First-principles data

crystal	symmetry	system	experiment	functional	result
rock salt RbBr	-	-	-	r2SCAN	conduction-band effective mass 0.37 m_0
vacancy-ordered double perovskite Cs2SnCl6	-	-	volume 30.77 Å³/atom (diffraction)	PET-OMAD-S (machine-learned potential)	volume 30.8 Å3/atom
TiVO4	I41md	+2.25% biaxial strain in the (001) plane	-	r2SCAN	magnetization M 0.17 μB per atom
Ti4CrC5	R-3m	-1.5% biaxial strain in the (0001) plane, other dimensions held	-	LAK	magnetization M 0.00 μB per atom